Simulation summary

Compound  Space group  Case  experiment  Functional  Remark  Result
CuGaPt  F-43m, no. 216  -  -  DFT (PBE)  -  density of states within about 0.2 eV of the Fermi energy 0.404 states/eV per atom; mean magnitude of the group velocity on the Fermi surface 9.374 10⁵ m/s
GeSi7  P3m1, no. 156  -  -  DFT (PBEsol)  -  cell volume per atom 20.3 Å³ per atom
GeSi3  C2/m, no. 12  pressure: 2 GPa  -  DFT (r2SCAN)  -  cell volume per atom 20.3 Å³ per atom
AlGa3N4  P-43m, no. 215  +0.5% [111] uniaxial strain  -  DFT (PBE)  -  low-frequency dielectric constant 10.3
AgGaSeTe  P4/mmm  -  -  PET-OMAD-S (machine-learned potential)  -  E_f -0.16 eV atom⁻¹
CsPbCl3  R3m  +1% biaxial strain in the (0001) plane, other dimensions held  -  GW (G₀W₀@PBE)  -  computed minimum direct band gap 3.288 eV
L12 AuPd3  -  -  -  PW91  -  computed Eg 0.00 eV
BeCdFN  P3m1, no. 156  pressure: 5 GPa  -  DFT (PBEsol)  -  cell volume per atom 13.1 Å³ per atom
BiTeI  -  sheet, +1.5% biaxial strain in its plane  -  PBE+SOC  -  computed minimum direct band gap 0.954 eV
Co3Ni3Pt2  Pm, no. 6  -  -  SevenNet-0 (machine-learned potential)  -  G_VRH 79.81 GPa; isotropic Young's modulus in the Voigt–Reuss–Hill (VRH) scheme 217.4 GPa
Cs2Se3Si  C2/m, no. 12  +5.4% shear deformation between [001] and [010]  -  DFT (PBEsol)  -  electron effective mass m* 1.22 m0
ZnTe  F-43m  +0.75% biaxial strain in the (001) plane  unstrained ZnTe (cubic, F-43m): band gap = 2.26 eV (300 K)  hybrid DFT (HSE06)  -  computed Eg 1.90 eV
MoS3SeW  P3m1, no. 156  -1.5% [0001] uniaxial strain  -  GFN1-xTB (tight binding)  doubtful: it relaxed to a cell whose proportions differ from the given one's by over 8%  E_strained − E_unstrained 1.187 meV atom⁻¹; σ (uniaxial, tension positive) -1.497 GPa
FeMnNi3Pd3  P-4m2, no. 115  -  -  WC  -  computed Eg 0.00 eV
Ge2Ir3Ni2Si3  Cmmm, no. 65  -  -  PET-OMat-S (machine-learned potential)  doubtful: it includes the strain energy of another functional's geometry  E_f -0.28 eV atom⁻¹
CoNbO4  Cmmm, no. 65  pressure: 15 GPa  -  DFT (PBEsol)  -  distance from Co to its farthest first-shell neighbor 1.868 Å; volume change -5.162 %
CdSe  Fm-3m, no. 225  -  CdSe (P63mc): Poisson's ratio = 0.37, longitudinal speed of sound = 3.86 km/s (300 K), transverse speed of sound = 1.54 km/s (300 K), Debye temperature = 182 K  WC  -  isotropic Poisson ratio (VRH) 0.321; polycrystalline P-wave velocity 4.128 km/s; S-wave velocity of the polycrystalline material 2.119 km/s; ΘD (elastic) 251.4 K
AlAsGaSb  P3m1, no. 156  -  -  DFT-LDA  -  electron effective mass m* 0.13 m0
AlCu2InO4  C2/m  -  -  DFT-LDA  -  cell volume per atom 11.5 Å³ per atom
Ni3Si5Tm2  Ibam, no. 72  -  -  DFT (PBE)  -  cell volume per atom 14.8 Å³ per atom
Sr2SbTaO6  P4/mmm  -  -  DFT (PBEsol)  doubtful: it includes the strain energy of another functional's geometry  E_f -2.55 eV atom⁻¹
CoGe  Pm-3m  -  -  DFT (PBE)  -  density of states within about 0.2 eV of the Fermi energy 0.683 states/eV per atom; mean magnitude of the group velocity on the Fermi surface 3.336 10⁵ m/s; spin polarization around the Fermi energy -43.95 %; highest spin magnetic moment among all atomic sites 0.784 Bohr magnetons
GaSeTeTl  P3m1, no. 156  -  -  DFT-LDA  doubtful: it includes the strain energy of another functional's geometry  E_f -0.21 eV atom⁻¹
NiPtTe2  R3m, no. 160  -  -  DFT-LDA  -  E_f -0.25 eV atom⁻¹
SrAl2ZrO6  P4/mmm  at 4 GPa  -  DFT (r2SCAN)  -  lattice constant a 3.663 Å; c lattice constant 7.331 Å; calculated density 5.551 g/cc; ⟨dNN⟩ 1.969 Å; minimum distance from Al to its nearest neighbors 1.811 Å; distance from Al to its farthest first-shell neighbor 1.854 Å
Bi3CoLu3Pt2  Imm2, no. 44  -  -  PET-OMat-S (machine-learned potential)  -  G_VRH 48.63 GPa; isotropic Young's modulus in the Voigt–Reuss–Hill (VRH) scheme 123.0 GPa
K2NbO6Ta  Pm, no. 6  -  -  DFT (PBEsol)  -  lattice constant a 3.993 Å; cell parameter along the b axis 7.955 Å; c lattice constant 4.008 Å; calculated density 5.844 g/cc; ⟨dNN⟩ 2.104 Å; interaxial angle β in the conventional cell 90.07 deg
Mg3SeTe2  P6_3mc, no. 186  -  -  DFT (PBE)  -  hole conductivity effective mass (directional harmonic mean) 0.623 m0; G_VRH 13.04 GPa; isotropic Young's modulus in the Voigt–Reuss–Hill (VRH) scheme 34.99 GPa; C11 55.54 GPa; C12 29.60 GPa
Hg5S3Te2  I-4m2, no. 119  -  -  DFT (r2SCAN)  doubtful: it includes the strain energy of another functional's geometry  E_f -0.17 eV atom⁻¹
AsBrZn2  R3m, no. 160  -  -  DFT-LDA  doubtful  G_VRH 11.22 GPa; isotropic Young's modulus in the Voigt–Reuss–Hill (VRH) scheme 30.88 GPa; C11 83.86 GPa; C12 66.38 GPa; C13 15.97 GPa; C33 49.17 GPa
GeO6TiZn2  R3, no. 146  -  -  rigid-ion Morse (force field)  -  C44 103.3 GPa; isotropic Poisson ratio (VRH) 0.279; polycrystalline P-wave velocity 7.925 km/s; S-wave velocity of the polycrystalline material 4.391 km/s; ΘD (elastic) 681.0 K
CdMgO6Zn4  Cm, no. 8  -1.6% [010] uniaxial strain  -  DFT (PBE)  -  cell volume per atom 13.0 Å³ per atom